First-principles data

At the TASK level, Pb₃SnSe₃Te [Amm2] ((001) in-plane biaxial strain of -2%) shows an onset of strong absorption (10 per μm) of 1.739 eV, a reflectance at 589 nm of 46.53 %, a refractive index at 589 nm of 4.992, an extinction coefficient at 589 nm of 1.199, a refractive index at 193 nm of 0.712 and an extinction coefficient at 193 nm of 1.661.
According to hybrid DFT (HSE06), Mg₄PdCu₂ [R-3m] has an elastic constant C33 of 95.21 GPa, an elastic constant C44 of 33.24 GPa, a Poisson's ratio (Hill average) of 0.288, a longitudinal speed of sound in a polycrystal of 4.718 km/s, a transverse speed of sound in a polycrystal of 2.572 km/s and an elastic Debye temperature of 328.1 K.
At the optB88-vdW level, Cs₂PoI₆ [Fm-3m] shows a volume of 47.2 Å³ per atom. As measured, it has a volume of 45.52 Å³/atom (diffraction).
At the TPSS level, AuCu I shows a density of states within about 0.2 eV of the Fermi level of 0.300 states/eV per atom.
At the DFT (r2SCAN) level, Hf3IrPdIn3 [P-6] (+1% biaxial strain in the (11-20) plane) shows a volume of 20.1 Å³ per atom.
At the MACE-MPA-0 (machine-learned potential) level, Y₂Ni₃MnGe₄ [P-4m2] ((001) in-plane biaxial strain of -2.4%) shows a volume of 16.3 Å³ per atom.
According to r2SCAN-L, InGa₂Sb₃N₆ [Amm2] (lattice parameters set to InGa₂Al₃N₆ values) has a density of states within about 0.4 eV of the Fermi level of 0.212 states/eV per atom.
At the DFT (r2SCAN) level, Ta₃Cu₂Al₄ [C2/m] shows a mean distance from the Ta site to its 14 nearest neighbours of 2.862 Å.
According to PBEsol+DMFT, rhombohedral LaFeO₃ has a largest lasting moment of a d shell in the paramagnet of 4.638 μB and a largest instantaneous moment of a d shell of 4.671 μB.
According to HSE06+D3, C₈H₂₀AuF₆N₄P [C2/m] (pressurized to 2 GPa) has a lattice constant a of 12.03 Å, a lattice constant b of 6.755 Å, a lattice constant c of 8.312 Å, a density of 2.554 g/cm³, a mean distance to the nearest neighbour of 1.218 Å and a shortest distance from Au to its first shell of neighbours of 2.044 Å. Experimentally, C8H20AuF6N4P (C2/m) has a = 12.255, b = 7.216, c = 8.599 Å (single crystal, 90 K, single-crystal X-ray diffraction, on the paper's own axes).
According to DFT (r2SCAN), Fe₈PtNi [P3m1] has a formation energy of 0.10 eV per atom.
At the AM05 level, ordered Hf₁.₅Ti₀.₅CS [P-3m1] (P-3m1 atomic arrangement with 20% mixed pairs) (remark: doubtful: it includes the strain energy of another functional's geometry) shows an energy relative to the P3m1 order of -0.059 meV/atom.